Simulation summary

Q: What does r²SCAN+rVV10 give for In4SbTe3 in I4/mmm, No. 139?
A: The net magnetization is 0.00 Bohr magnetons per atom.

Task: estimate the DFT-r2SCAN result for Ti2PdHg in P4/nmm, No. 129.
Answer: net magnetization 0.00 Bohr magnetons per atom

Task: estimate the r²SCAN+rVV10 result for W3MoSe2S6 in P6_3/mmc, No. 194.
Answer: net magnetization 0.00 Bohr magnetons per atom

Q: What does DFT-r2SCAN give for Hf3CoPt2SnSb2 in Imm2?
A: The net magnetization is 0.00 Bohr magnetons per atom.

Q: What does DFT-r2SCAN give for La4PaNb10Al20 in I4/m?
A: The net magnetization is 0.00 Bohr magnetons per atom.

Q: What does r²SCAN+rVV10 give for tricalcium tungstate in R-3, No. 148?
A: The net magnetization is 0.00 Bohr magnetons per atom.

Q: What does r²SCANh give for Ba12MoSn4P11 in P1, No. 1 (remark: the magnetic order is undecided)?
A: The net magnetization is 0.11 Bohr magnetons per atom.

Task: estimate the r²SCAN+U result for GaVO3 in P-1, No. 2.
Answer: net magnetization 0.00 Bohr magnetons per atom

Task: estimate the r²SCAN+rVV10 result for Cs15O4Te3 in P6_3/mmc, No. 194 (remark: the magnetic order is undecided).
Answer: net magnetization 0.04 Bohr magnetons per atom

Q: What does r²SCAN+rVV10 give for Na4Sn3GeP4 in P3m1?
A: The net magnetization is 0.00 Bohr magnetons per atom.

Task: estimate the r²SCAN+rVV10 result for Ga12SbAs2P9 in I222.
Answer: net magnetization 0.00 Bohr magnetons per atom

Q: What does DFT-r2SCAN give for CsHf6Zr3N12 in C2/m, No. 12?
A: The net magnetization is 0.00 Bohr magnetons per atom.

Task: estimate the DFT-r2SCAN result for cesium stannate in Cmc2_1, No. 36.
Answer: net magnetization 0.00 Bohr magnetons per atom

Task: estimate the DFT-r2SCAN result for GdNi3 in P6_3/mmc, No. 194.
Answer: net magnetization 1.63 Bohr magnetons per atom
In the lab, GdNi3 (R-3m) shows a net moment of 1.64 μB/atom (roughly).

Q: What does r²SCAN+rVV10 give for NaSmS2 in I4_1/amd, No. 141 (remark: 4f moments left out)?
A: The net magnetization is 0.00 Bohr magnetons per atom.

Q: What does DFT-HSE06 give for Sr3GeS4 in Pmn21?
A: The net magnetization is 0.00 Bohr magnetons per atom.